{"compound": "Ta2Nb2CN3", "space_group": "P3m1, trigonal", "system": "Bi_Nb defect (next to 6 N), 25% Bi", "method": "PBE", "electronic DOS in a window of about ±0.4 eV centered on the Fermi energy [states/eV per atom]": 0.425}
{"compound": "tetragonal strontium tungstate", "method": "PBE0", "theoretical max. energy gap near E_F [eV]": 6.794, "theoretical E_LUMO − E_HOMO [eV]": 6.794}
{"compound": "HfTi2N3", "space_group": "P-3m1, trigonal", "system": "neutral Vac_Hf defect, 48-atom cell, from the pure elements", "method": "PET-OMAD-S (machine-learned potential)", "formation enthalpy [eV]": 2.84}
{"compound": "rhombohedral molybdenum disulfide", "system": "2D slab, 2 layers", "method": "r2SCAN", "remark": "doubtful", "CBM effective mass [m₀]": 0.47}
{"compound": "HfSn3Te4S4", "system": "sheet", "method": "PBEsol", "electronic DOS in a window of about ±0.4 eV centered on the Fermi energy [states/eV per atom]": 0.209}
{"compound": "TaW2Si6", "space_group": "C2/m, monoclinic", "system": "(1 0 0) surface, 7.9 Å film", "method": "r2SCAN", "γ_surf [J/m2]": 2.38}
{"compound": "ZrMoTeO8", "space_group": "P3m1", "method": "PBE+D3(BJ)", "cell length a [Å]": 5.831, "cell length c [Å]": 6.240, "density ρ [g/cm^3]": 4.001, "mean NN distance [Å]": 1.809, "mean interlayer distance [Å]": 6.240}
{"compound": "Li4NCl", "space_group": "R-3m, rhombohedral", "system": "(11-20) surface, 5.4 Å film", "method": "PBEsol", "γ_surf [J/m2]": 0.56}
{"compound": "Cd5SSe2Te2", "space_group": "R3m", "system": "(11-20) surface, 8.9 Å film", "method": "PET-OMAD-S+D3(BJ) (machine-learned potential)", "γ_surf [J/m2]": 0.48}
{"compound": "Ga3P2Sb", "space_group": "P3m1, trigonal", "system": "(11-20) surface, 7.9 Å film", "method": "PET-OMAD-S (machine-learned potential)", "γ_surf [J/m2]": 0.61}
{"compound": "ordered GaAs0.5P0.5", "space_group": "Cm, monoclinic", "system": "(0 1 0) surface, 17.6 Å film", "method": "PBE", "E_vac − E_VBM [eV]": 5.02}
{"compound": "BaSrZrTiO6", "space_group": "F-43m, cubic", "method": "PBE", "ΔE_f [eV per atom]": -3.18}
{"compound": "ordered Ge1.5Si1.5N4", "space_group": "P-6, hexagonal", "system": "C_N defect (next to 1 Ge and 2 Si), 1 in 24", "method": "HSE06@PBE", "theoretical E_LUMO − E_HOMO [eV]": 2.139, "net spin magnetic moment per cell [μ_B]": 1, "highest spin moment of any atom [μ_B]": 0.235}
{"compound": "hexagonal lanthanum chloride", "system": "(0001) surface, 6.6 Å film", "method": "PW91", "remark": "doubtful: it includes the strain energy of another functional's geometry", "γ_surf [J/m2]": 0.35}
{"compound": "GeSi2O6", "space_group": "C2, monoclinic", "system": "In_Si defect, 1 in 8", "method": "r2SCAN", "net spin magnetic moment per cell [μ_B]": 1, "highest spin moment of any atom [μ_B]": 0.169}
{"compound": "Zr3CN2", "space_group": "P-1, triclinic", "system": "neutral N_i defect, 24-atom cell, from the pure elements", "method": "PET-MAD-S 1.6 (machine-learned potential)", "formation enthalpy [eV]": 2.22}
{"compound": "marcasite-type ruthenium diantimonide", "system": "Pb_Sb defect, 1 in 16", "method": "PBEsol", "ΔE_sub [eV]": 1.17}
{"compound": "Mg3ZnO4", "space_group": "Pm-3m", "system": "Ag substituting for Zn, 1 in 4", "method": "PBE", "cell length a [Å]": 4.304, "average distance from the dopant site to its 6 nearest neighbors [Å]": 2.273, "volumetric strain based on volume per atom [%]": 2.226}
{"compound": "rock-salt zinc oxide", "system": "neutral Vac_O defect, 32-atom cell", "method": "PBEsol", "avg. 1NN radial relaxation around the defect (+ outward, − inward) [Å]": -0.071, "maximum atomic displacement in the host lattice [Å]": 0.071}
{"compound": "SnPt2S6", "space_group": "P-31m, trigonal", "system": "2D slab, 2 layers", "method": "PET-MAD-S 1.6+D3(BJ) (machine-learned potential)", "cleavage energy [J/m2]": 0.38}
{"compound": "hafnon (hafnium silicate)", "system": "(1 1 0) surface, 4.7 Å film", "method": "PBE", "theoretical band gap E_g [eV]": 4.04, "measured": "bulk HfSiO4 (amorphous): band gap 6.0 eV"}
{"compound": "Ni3In2Bi2", "space_group": "C2/m, monoclinic", "method": "BLYP", "remark": "doubtful: it relaxed to a cell whose proportions differ from the given one's by over 8%", "electronic DOS in a window of about ±0.2 eV centered on the Fermi energy [states/eV per atom]": 0.605}
{"compound": "GeSi5C5Sn", "space_group": "P3m1, trigonal", "method": "PBEsol", "cell length a [Å]": 3.219, "cell length c [Å]": 16.75}
{"compound": "ordered Hf0.5Zr0.5O2", "space_group": "Pc, monoclinic", "system": "(0 1 0) surface, 5.0 Å film", "method": "HSE06@PBE", "theoretical band gap E_g [eV]": 5.19}
{"compound": "Au", "space_group": "I4/mmm", "system": "(100) surface, 8.5 Å film", "method": "LDA", "WF [eV]": 5.31, "measured": "Au (Fm-3m): work function 5.22 eV ((100) face)"}
{"compound": "2H-copper gallium oxide", "space_group": "P63/mmc, hexagonal", "system": "(11-20) surface, 7.6 Å film", "method": "PBE", "E_vac − E_CBM [eV]": 4.18}
{"compound": "ScGa3Al4N8", "space_group": "R-3m", "method": "PET-OMat-S (machine-learned potential)", "G_VRH [GPa]": 149.2, "polycrystalline Young's modulus (Hill) [GPa]": 362.9, "single-crystal elastic constant C11 [GPa]": 458.7, "single-crystal elastic constant C12 [GPa]": 112.7, "single-crystal elastic constant C13 [GPa]": 65.63, "single-crystal elastic constant C33 [GPa]": 512.0}
{"compound": "CaGeSi", "space_group": "R3m, rhombohedral", "system": "(11-20) surface, 9.8 Å film", "method": "r2SCAN", "E_vac − E_VBM [eV]": 3.25}
{"compound": "NbWTe4", "space_group": "P-6m2, hexagonal", "method": "PBE", "remark": "doubtful: the average over energy may be far from the value at the Fermi level itself, and can even change the other way", "electronic DOS in a window of about ±0.4 eV centered on the Fermi energy [states/eV per atom]": 0.463}
{"compound": "Ru2PtCoAl2", "space_group": "P4mm, tetragonal", "system": "(1 1 0) surface, 8.2 Å film", "method": "PBE", "electronic DOS in a window of about ±0.2 eV centered on the Fermi energy [states/eV per atom]": 0.971, "near-E_F spin polarization [%]": 5.42, "highest spin moment of any atom [μ_B]": 1.336}
{"compound": "Sb4AsTe4Br", "space_group": "Cm", "method": "PBE+D3(BJ)", "remark": "doubtful: the gap is so narrow that the bands may be inverted", "CBM effective mass [m₀]": 0.21}
{"compound": "Bi2Se", "space_group": "P-3m1, trigonal", "system": "Fe_Bi defect (site 3 of 4), 4.17% Fe", "method": "vdW-DF", "electronic DOS in a window of about ±0.4 eV centered on the Fermi energy [states/eV per atom]": 0.512, "near-E_F spin polarization [%]": -9.68, "net spin magnetic moment per cell [μ_B]": 2.586, "highest spin moment of any atom [μ_B]": 2.645}